When Au2TiAl (Fm-3m) is calculated with r2SCAN (remark: the lattice has imaginary phonons at 295 K in one or more functionals), the cell parameter a is 6.412 Å.

When zinc blende AlN with Mg on 4.17% of the cation sites and O on 4.17% of the anion sites (stress-free, one quasi-random Al46Mg2N46O2 cell) is calculated with PBEsol (remark: not checked against measurements), the a-axis lattice constant is 4.386 Å.

We ran PBEsol on polar orthorhombic (Pca21) HfO2 with Al on 6.25% of the cation sites, Sc on 6.25% of the cation sites and compensating vacancies on 3.12% of the O sites (stress-free, one quasi-random Hf28Al2Sc2O62 cell) (remark: not checked against measurements) and found that its a-axis lattice constant is 5.184 Å, its lattice parameter b is 5.019 Å and its cell length c is 5.039 Å.

We ran HSE06 on polar o-HfO2 co-doped on the cation sublattice with Sc (3.12%) and Nb (3.12%) (fully relaxed Hf30ScNbO64 supercell, one special quasi-random structure) (remark: not checked against measurements) and found that its a-axis lattice constant is 5.242 Å, its lattice parameter b is 5.028 Å and its cell length c is 5.057 Å.

When zinc blende GaN with Ti on 18.8% of the cation sites and compensating vacancies on 6.25% of the cation sites (stress-free, one quasi-random Ga36Ti9N48 cell) is calculated with r2SCAN+rVV10 (remark: not checked against measurements), the a-axis lattice constant is 4.512 Å.

We ran RPBE on Co (Fm-3m) (ferromagnetic) and found that its cell parameter a is 3.554 Å. Experimentally, it has a = 3.55 Å (fcc (β), 293 K).

We ran r2SCAN+rVV10 on (Ca, Si)-codoped w-AlN with Ca on 4.17% and Si on 4.17% of cation sites (fully relaxed Al44Ca2Si2N48 supercell, one special quasi-random structure) (remark: not checked against measurements) and found that its a-axis lattice constant is 3.122 Å and its cell length c is 5.000 Å.

When cubic Laves phase LaPt2 is calculated with r2SCAN, the cell parameter a is 7.822 Å. Experiment gives it a = 7.755 Å (diffraction).

When titanium-doped ZrO2 in the polar Pca2_1 phase, Ti on 6.25% of cation sites ((001) film, -2% epitaxial strain, one Zr30Ti2O64 SQS supercell) is calculated with PBEsol (remark: not checked against measurements), the a-axis lattice constant is 5.144 Å, the lattice parameter b is 4.929 Å and the cell length c is 5.122 Å.

When zinc-blende-type Al0.83Sc0.17N alloyed with La at a cation fraction of 8.33% (fully relaxed Al36Sc8La4N48 supercell, one special quasi-random structure) is calculated with LDA (remark: not checked against measurements), the a-axis lattice constant is 4.509 Å.

When layered hexagonal Al0.67Sc0.33N, held flat, with Ti substituted on 12.5% of cation sites and 4.17% of cation sites left vacant for charge compensation (fully relaxed Al24Sc16Ti6N48 supercell, one special quasi-random structure) is calculated with r2SCAN+rVV10 (remark: not checked against measurements), the a-axis lattice constant is 3.467 Å and the cell length c is 4.286 Å.

We ran r2SCAN on orthorhombic Hf1 Pt1 Si1 (Pnma) (lattice constants ordered as b < a < c) and found that its cell parameter a is 6.565 Å, its b is 3.886 Å and its cell length c is 7.526 Å. Experiment gives it a = 6.544, b = 3.88, c = 7.5 Å (X-ray diffraction, on the paper's own axes).